Calculated properties

compound; space group; case; method; remark; result; experiment
Zn6AuNi5; Pmmm; +0.5% uniaxial deformation along [100]; DFT (PBEsol); -; "mean density of states in a window of roughly ±0.4 eV centred on EF 0.346 states/eV per atom; ΔE vs. the undeformed cell 0.048 meV per atom; uniaxial stress (tension positive) 0.509 GPa"; -
GaAuTe2; P4/nmm; -; DFT (PBE); -; mean density of states in a window of roughly ±0.4 eV centred on EF 0.426 states/eV per atom; -
SnSi5C3Ge3; P3m1; -; DFT (PBEsol); -; mean density of states in a window of roughly ±0.4 eV centred on EF 0.127 states/eV per atom; -
Al12Mo; Im-3; +0.75% shear deformation between [110] and [001]; DFT (PBE); -; mean density of states in a window of roughly ±0.4 eV centred on EF 0.317 states/eV per atom; -
Zr3HfN4; P-3m1; P-3m1-type order, 12% pairs of dissimilar atoms; DFT (r2SCAN); -; "mean density of states in a window of roughly ±0.4 eV centred on EF 0.252 states/eV per atom; total energy minus that of the P-3m1 configuration in which 25% of pairs are unlike 0.867 meV per atom"; -
W2NbC3; P3m1; P3m1-type order, 17% pairs of dissimilar atoms; DFT (PBEsol); -; mean density of states in a window of roughly ±0.4 eV centred on EF 0.495 states/eV per atom; -
Si8C7Ge; P3m1; -; LDA (VWN); -; mean density of states in a window of roughly ±0.4 eV centred on EF 0.110 states/eV per atom; -
NbWMo2S8; Pmm2; +2.4% uniaxial strain along [100]; GFN1-xTB (tight binding); -; "mean density of states in a window of roughly ±0.4 eV centred on EF 0.390 states/eV per atom; ΔE vs. the undeformed cell 4.396 meV per atom; uniaxial stress (tension positive) 3.127 GPa"; -
Ni2ZnO4; Fd-3m; under biaxial strain of +1% in the (111) plane; DFT (PBEsol); -; "mean density of states in a window of roughly ±0.4 eV centred on EF 0.536 states/eV per atom; spin polarization near EF 80.73 %; largest on-site spin moment 0.806 Bohr magnetons; ΔE vs. the undeformed cell 1.786 meV per atom; mean in-plane stress (negative in compression) 3.038 GPa"; -
NbHf3O8; Pmm2; -2.25% uniaxial deformation along [001]; DFT (PBE); doubtful; mean density of states in a window of roughly ±0.4 eV centred on EF 0.307 states/eV per atom; -
Ta2CN; Cm; -; DFT (r2SCAN); -; "mean density of states in a window of roughly ±0.4 eV centred on EF 0.493 states/eV per atom; total energy minus that of the Imm2 configuration in which 62% of pairs are unlike -1.480 meV per atom"; -
Ti2NbMoO8; C2/m; at p = 4 GPa; optB88-vdW; -; "mean density of states in a window of roughly ±0.4 eV centred on EF 0.417 states/eV per atom; spin polarization near EF 23.05 %; largest on-site spin moment 1.242 Bohr magnetons"; -
Mo3NbS8; P-6m2; uniaxial strain ∥ [0001]: +1.5%, transverse dimensions constant; GFN1-xTB (tight binding); doubtful: it relaxed to a cell whose proportions differ from the given one's by over 8%; "mean density of states in a window of roughly ±0.4 eV centred on EF 0.228 states/eV per atom; ΔE vs. the undeformed cell 1.005 meV per atom; uniaxial stress (tension positive) 1.181 GPa"; -
W3N8; Cmmm; under biaxial strain of -0.5% in the (100) plane; rev-vdW-DF2; -; mean density of states in a window of roughly ±0.4 eV centred on EF 0.737 states/eV per atom; -
Mo3WSTe7; Pm; -; r2SCAN+rVV10; -; mean density of states in a window of roughly ±0.4 eV centred on EF 0.278 states/eV per atom; -
Ti8C5; R-3m; under biaxial strain of -2.25% in the (0001) plane; DFT (LDA); -; mean density of states in a window of roughly ±0.4 eV centred on EF 0.515 states/eV per atom; -
L10 PtFe; P4/mmm; -; revTPSS; not the ground state; "mean density of states in a window of roughly ±0.4 eV centred on EF 0.904 states/eV per atom; largest on-site spin moment 2.962 Bohr magnetons"; ordered moment = 2.8 μB (for Fe, by neutron diffraction, on a bulk sample)
W2Nb2S5TeSe2; Pm; +1.12% shear deformation between [010] and [100]; GFN1-xTB (tight binding); doubtful: it relaxed to a cell whose proportions differ from the given one's by over 8%; "mean density of states in a window of roughly ±0.4 eV centred on EF 0.454 states/eV per atom; ΔE vs. the undeformed cell 0.317 meV per atom; stress in shear 0.533 GPa"; -
NiCo11Mo2Ta2; Amm2; -2.25% biaxial strain parallel to (001), zero out-of-plane strain; DFT (PBE); -; "mean density of states in a window of roughly ±0.4 eV centred on EF 0.868 states/eV per atom; spin polarization near EF -2.10 %; largest on-site spin moment 0.128 Bohr magnetons"; -
HfZr2NbO8; P-4m2; at 4 GPa; DFT (r2SCAN); doubtful; mean density of states in a window of roughly ±0.4 eV centred on EF 0.248 states/eV per atom; -
RuCo2TiSi8; Pmmm; on the lattice of RuCo2NiSi8; DFT (PBEsol); -; mean density of states in a window of roughly ±0.4 eV centred on EF 0.497 states/eV per atom; -
linnaeite (Co3S4); -; -; RPBE; -; mean density of states in a window of roughly ±0.4 eV centred on EF 0.675 states/eV per atom; -
GaAl2Cr6MgAs3; P-6m2; under biaxial strain of -1% in the (0001) plane; TPSS; -; mean density of states in a window of roughly ±0.4 eV centred on EF 0.656 states/eV per atom; -
Hf5As5O2; C2/m; -; DFT (r2SCAN); -; mean density of states in a window of roughly ±0.4 eV centred on EF 0.372 states/eV per atom; -
In2B4N3Sb3; P3m1; -; DFT (LDA); -; mean density of states in a window of roughly ±0.4 eV centred on EF 0.183 states/eV per atom; -
Co3Ni5B4; Amm2; -3% biaxial strain in the (001) plane; DFT (PBE); -; "mean density of states in a window of roughly ±0.4 eV centred on EF 0.854 states/eV per atom; spin polarization near EF -24.80 %; largest on-site spin moment 0.812 Bohr magnetons; ΔE vs. the undeformed cell 23.74 meV per atom; mean in-plane stress (negative in compression) -14.67 GPa"; -
PtCoFe2; Amm2; -; DFT (PBE); -; "mean density of states in a window of roughly ±0.4 eV centred on EF 1.017 states/eV per atom; spin polarization near EF -51.19 %; largest on-site spin moment 2.831 Bohr magnetons"; -
V2H; I4_1/amd; -; DFT (PBE); -; mean density of states in a window of roughly ±0.4 eV centred on EF 0.704 states/eV per atom; -
ZnSnCdO3; P4mm; -; DFT (LDA); -; mean density of states in a window of roughly ±0.4 eV centred on EF 0.139 states/eV per atom; -
TaTiN2; P-6; -; LDA (VWN); -; mean density of states in a window of roughly ±0.4 eV centred on EF 0.357 states/eV per atom; -
Pt2Ge; Pnma; -; DFT (r2SCAN); -; mean density of states in a window of roughly ±0.4 eV centred on EF 0.228 states/eV per atom; -
W3NbS8; P-6m2; -; LDA (VWN); -; mean density of states in a window of roughly ±0.4 eV centred on EF 0.188 states/eV per atom; -